Compound	Symmetry	Case	Theory	Remark	Result	experiment
BrHILu	P3m1, #156	-	revPBE0	doubtful: it includes the strain energy of another functional's geometry	energy relative to the P-3m1 order with 10% unlike pairs 0.147 meV/atom	-
Pd2GaPb3	Fmm2	-	optB88-vdW	doubtful: it includes the strain energy of another functional's geometry	formation energy -0.2 eV/atom	-
C15 NbCo2	Fd-3m	-	PET-OMat-S (machine-learned potential)	-	volume 13 Å³/atom	volume = 12.95 Å³/atom (diffraction)
AlMn2Pd3	P4mm, #99	ferromagnetically ordered	DFT (PBEsol)	-	calculated band gap 0.0 eV	-
rhombohedral bismuth ferrite	-	+2% equibiaxial strain in (11-20)	hybrid DFT (HSE06)	-	mean electron effective mass 2.39 m_e	-
CaRh3Sn2	P6/mmm, #191	-	DFT (PBEsol)	-	volume 19 Å³/atom	-
Au2Nb3	I4/mmm, #139	-	MS-B86bl	-	density of states within about 0.2 eV of the Fermi level 0.668 states/eV per atom	-
HfMo3N6W2	P3m1, #156	-	DFT (r2SCAN)	-	density 12.32 g/cm³; mean distance to the nearest neighbour 2.184 Å; lattice constant a 2.879 Å; lattice constant c 17.24 Å; mean distance from the W site to its 6 nearest neighbours 2.181 Å	-
Ga5In2P6Sb	R3m, #160	-	PET-OMat-S (machine-learned potential)	-	lowest optical phonon at the zone centre (negative if imaginary) 24.18 cm⁻¹	-
AlAs2In3Sb2	P3m1, #156	-	PET-MAD-S 1.6 (machine-learned potential)	-	bulk modulus 51 GPa	-
Fe3Mn2Ni2	I4mm, #107	-	MACE-MPA-0 (machine-learned potential)	-	lowest optical phonon at the zone centre (negative if imaginary) 90.59 cm⁻¹	-
Co2Fe6NiPd	P4mm, #99	-	WC	-	net magnetic moment 2.0 μB/atom	-